r2SCAN run on CaBaSi (P4/nmm, #129) finished: mass density = 3.37 g/cc, ΔE vs. competing phases = -40 meV/atom, atomization energy per atom = 3.47 eV/atom
r2SCAN run on Nb4Li2O11 (C2/c, #15), (201) face finished: surface energy = 0.92 J/m2
r²SCAN+rVV10 run on Na3BiTe3 (P213) finished: mean surface energy of the equilibrium morphology = 0.38 J/m2, equilibrium crystal shape (ECS) flatness = 1, Wulff shape elongation = 1, equilibrium crystal shape (ECS) sphericity Ψ = 0.96, formation energy of a 5-nanometer particle = -0.708 eV/atom
r2SCAN run on zirconium monosilicide (Fm-3m, #225) finished: calculated bandgap = 0.00 eV; vs observed: ZrSi (B27, Pnma): band gap 0 eV (metallic, no gap)
r²SCAN+rVV10 run on Hf2Si3Se (Cmcm, #63) finished: calculated bandgap = 0.00 eV
r²SCAN+rVV10 run on Ru4ThCsSi2P2 (P4/mmm, #123), (001) face, different surface termination finished: surface energy = 0.68 J/m2
r2SCAN run on GaIn3O6 (R-3, #148) finished: incompressibility = 177 GPa
r2SCAN run on palladium monoselenide (P42/mbc, #135) finished: shear modulus = 25 GPa, elastic modulus (E) = 69 GPa
HSE06 run on GeSiS4 (I-4, #82) finished: calculated smallest direct band-gap energy E_g,dir = 3.83 eV, calculated band gap with SOC = 3.63 eV, mass density = 2.69 g/cc, ΔE vs. competing phases = 38 meV/atom
GW (G₀W₀@r²SCAN) run on KVO3 (Pbcm) finished: calculated bandgap = 5.56 eV; vs observed: band gap 3.1 eV (powder, 295 K, diffuse reflectance)
r2SCAN run on TiBe4N4 (C2/c, #15) finished: incompressibility = 221 GPa
r2SCAN run on Al2Si2B2O10N2PH (P1, #1) finished: atomic volume = 11.4 Å³ per atom
derived from HSE06, and from the study of doping limits (r²SCAN, against HSE06's band edges) run on Ga8Li5NaSb2Te12 (P1, #1) finished: Fermi energy range ΔE_F between the two doping limits = 0.58 eV
r2SCAN run on Ta3HfSi2 (Fmm2, #42), (113) face finished: surface energy = 2.62 J/m2
r²SCAN+rVV10 run on Ba2TaAs3 (Cmcm) finished: mass density = 6.68 g/cc, ΔE vs. competing phases = -17 meV/atom, atomization energy per atom = 4.77 eV/atom, DOS(E_F) = 0.32 per eV per atom
G₀W₀@r²SCAN (with r²SCAN's spin-orbit coupling added) run on Ca3GeSe2S2 (Pmn21, #31) finished: calculated G0W0+SOC direct band gap = 1.40 eV, lowest direct bandgap relative to the fundamental bandgap (one-shot GW with spin-orbit interaction) = 0.02 eV
r2SCAN run on Sc6Hf2N7 (P-3m1) finished: mass density = 6.59 g/cc, ΔE vs. competing phases = 31 meV/atom, atomization energy per atom = 6.71 eV/atom, DOS(E_F) = 0.17 per eV per atom
r2SCAN run on RhBaSi (P4/nmm, #129) finished: calculated bandgap = 0.00 eV
r2SCAN run on TaHf2N3 (I4/mmm, #139) finished: formation energy from the elements = -1.61 eV/atom
r²SCAN+rVV10 run on Cd2Sb4SiBr8 (P3m1, #156), (10-14) face (remark: may be polar) finished: surface energy = 0.26 J/m2
r²SCAN+rVV10 run on ZrGe8Si3Se24 (P1, #1) finished: incompressibility = 23 GPa
r2SCAN run on Co2NiTlS6 (P-31m, #162) finished: calculated bandgap = 0.00 eV
r²SCAN+rVV10 run on HgSb2 (P-3m1, #164) finished: incompressibility = 34 GPa
r2SCAN run on Pt7Mn8Si (I4/mmm, #139) finished: shear modulus = 77 GPa, elastic modulus (E) = 200 GPa
r²SCAN+U+rVV10 run on CuMg(OH)3 (P212121) finished: calculated smallest direct band-gap energy E_g,dir = 3.25 eV
r2SCAN run on Hf10Ge4Si8SbTe (Pmmn) finished: atomic volume = 18.2 Å³ per atom
r2SCAN run on Cd7Mg24CuO31F (Cm, #8), (121) face (remark: may be polar) finished: surface energy = 1.54 J/m2
r²SCAN+rVV10 run on beryllium diboride (P6/mmm, #191), (0001) face finished: work function Φ = 3.80 eV
r²SCAN+rVV10 run on Zn4Co4La7LiNaB4 (I4mm, #107) finished: mass density = 5.88 g/cc, ΔE vs. competing phases = 32 meV/atom, atomization energy per atom = 4.32 eV/atom, DOS(E_F) = 0.78 per eV per atom
the study of doping limits (r²SCAN+rVV10, against HSE06's band edges) run on Ga4AlN5 (I-4m2) finished: lowest Fermi level attainable by p-type doping, referenced to the VBM = 0.16 eV, n-type Fermi-level pinning position below the conduction band edge = -1.19 eV
r2SCAN run on tantalum dioxide fluoride (P6/mmm, #191) finished: net magnetization = 0.00 μB per atom
HSE06+D3 run on titanium(II) chloride (P63/mmc, #194) finished: net magnetization = 0.00 μB per atom